Simulation summary

Compound & Symmetry & Case & measured & Functional & Result \\
\hline
Hf$_{3}$TiIn & #44 & uniaxial strain ∥ [100]: +1% & - & PBEsol & density of states within about 0.2 eV of the Fermi energy 1.079 states/eV per atom; strain energy 0.267 meV/atom; longitudinal stress in uniaxial tension (+) or compression (−) 0.570 GPa \\
Mg3Pt3Ge & R-3m & on the lattice of Mg3Rh3Ge & - & LDA (VWN) & density of states within about 0.2 eV of the Fermi energy 0.388 states/eV per atom \\
TiNi$_{2}$In & #225 & - & - & optB88-vdW & density of states within about 0.2 eV of the Fermi energy 0.908 states/eV per atom; mean Fermi velocity ⟨v$_{F}$⟩ 2.765 10⁵ m/s \\
ZnAg & I41/amd & - & - & HSE12s & density of states within about 0.2 eV of the Fermi energy 0.228 states/eV per atom; mean Fermi velocity ⟨v$_{F}$⟩ 13.41 10⁵ m/s \\
Cu$_{3}$S$_{2}$ & #155 & in the unit cell of Pd$_{3}$S$_{2}$ & - & HSE06 & density of states within about 0.2 eV of the Fermi energy 0.813 states/eV per atom \\
Rb2WOCl5 & I4mm & +1.5% uniaxial strain along [001] & - & PBEsol & density of states within about 0.2 eV of the Fermi energy 0.406 states/eV per atom; strain energy 0.244 meV/atom; longitudinal stress in uniaxial tension (+) or compression (−) 0.226 GPa \\
CV$_{2}$ & #164 & +3% [0001] uniaxial strain, lateral dimensions fixed & - & HSE12 & density of states within about 0.2 eV of the Fermi energy 0.264 states/eV per atom; mean Fermi velocity ⟨v$_{F}$⟩ 2.748 10⁵ m/s; strain energy 14.96 meV/atom; longitudinal stress in uniaxial tension (+) or compression (−) 13.62 GPa \\
MgNi3S4 & P-43m & - & - & r2SCAN & density of states within about 0.2 eV of the Fermi energy 0.789 states/eV per atom \\
zinc silicon arsenide & #160 & - & - & PBEsol & density of states within about 0.2 eV of the Fermi energy 0.150 states/eV per atom \\
TiRuRhIn & #216 & - & - & LDA & density of states within about 0.2 eV of the Fermi energy 0.148 states/eV per atom \\
Mo & Im-3m & +1.6% biaxial strain in the (110) plane, other dimensions held & Mo (Im-3m): product of resistivity and mean free path 7.7 10⁻¹⁶ Ω m² (film, 295 K, by Fuchs' model, Fuchs-Sondheimer fit of resistivity against thickness); unstrained Mo (Im-3m): plasma energy 5.78 eV (from infrared Drude fit, optical) & WC & density of states within about 0.2 eV of the Fermi energy 0.646 states/eV per atom; mean Fermi velocity ⟨v$_{F}$⟩ 7.531 10⁵ m/s; orientationally averaged unscreened plasma frequency 8.315 eV; orientationally averaged ρλ figure of merit 6.281 10⁻¹⁶ Ω m² \\
GeSi$_{5}$C$_{2}$ & #156 & - & - & HSE06 & density of states within about 0.2 eV of the Fermi energy 0.131 states/eV per atom \\